First-principles data

According to r²SCAN, trigonal Ag2 I2 Te1 Zn1 [P3m1] has an ε∞ (r2SCAN) of 5.83.
According to r2SCAN, from the optical spectrum, CrB-type CaSi [Cmcm] has a plasma frequency of the conduction electrons of 2.70 eV.
At the perturbation theory (r2SCAN) level, olivine Mg2GeO4 (temperature: 300, bands: hse06, carriers: electrons, doping: 19) shows a high-frequency dielectric constant ε∞ used in the AMSET calculation of 3.0.
According to r²SCAN, pyrite-type PtBi2 [Pa-3] has a V/N of 25.9 A^3/atom. In experiments on it, the volume is 25.09 Å³/atom (diffraction).
At the r²SCAN level, orthorhombic Li1 O4 Si1 Y1 [Pna2_1] shows a V/N of 12.0 A^3/atom.
At the r²SCAN level, orthorhombic H1 K1 O1 [Cmc2_1] shows a 1/ε∞ − 1/ε_0 entering the cooling rate of 0.2932.
At the r2SCAN+D4 level, orthorhombic Bi1 I2 Lu1 S2 [Pmmn] shows an E_f of -1.23 eV atom⁻¹.
At the phonons alone in r2SCAN, at 300 K level, ThCoC2 [Amm2] shows a r2SCAN electron mean free path at 300 K of 2.8 nm.
At the r²SCAN level, orthorhombic Cs6 Mo1 O12 W2 [Fddd] shows an ε∞ of 2.54, a minimum optical phonon frequency at q = 0 of -14 cm-1 and a maximum zone-center phonon frequency with LO-TO splitting of 933 cm-1.
At the r2SCAN, averaged at 300 K level, tetragonal Hf1 O6 Pb2 Ti1 [I4mm] shows an average hole effective mass of 0.58 m0.
At the derived from a calculation of effective masses (r2SCAN on HSE06+D3's structure, without spin-orbit coupling) level, orthorhombic Ga1 Se3 Y1 [Cmc2_1] shows a r²SCAN mean in-plane hole mass of 1.27 m0.
At the r²SCAN level, cubic Cs1 N2 V1 [Fd-3m] shows a V/N of 18.0 A^3/atom.
At the PBE with spin-orbit coupling level, trigonal B1 Cl2 Hf1 Zr1 [P3m1] shows an average spin splitting at the Fermi level (PBE) of 49 meV.
At the DD-RSH-CAM with spin-orbit coupling level, tetragonal Cl1 Cs1 F1 [I4/mmm] shows a calculated E_gap of 7.39 eV.
At the r²SCAN level, tetragonal Al1 Dy1 O4 Sr1 [I4mm] shows a V/N of 11.8 A^3/atom.
According to r2SCAN+rVV10 with independent particles and HSE06's gap, orthorhombic Br2 Cl1 Rb1 [Pmc2_1] has a high-frequency dielectric constant ε∞ in the independent-particle approximation of 4.31, a V-number of 6.3, a spread in the absorption edge across light polarizations of 3.80 eV, a theoretical maximum solar cell efficiency for a film 500 nm thick of 1.8 % and an absorption coefficient at 589 nm of 0.00 per μm.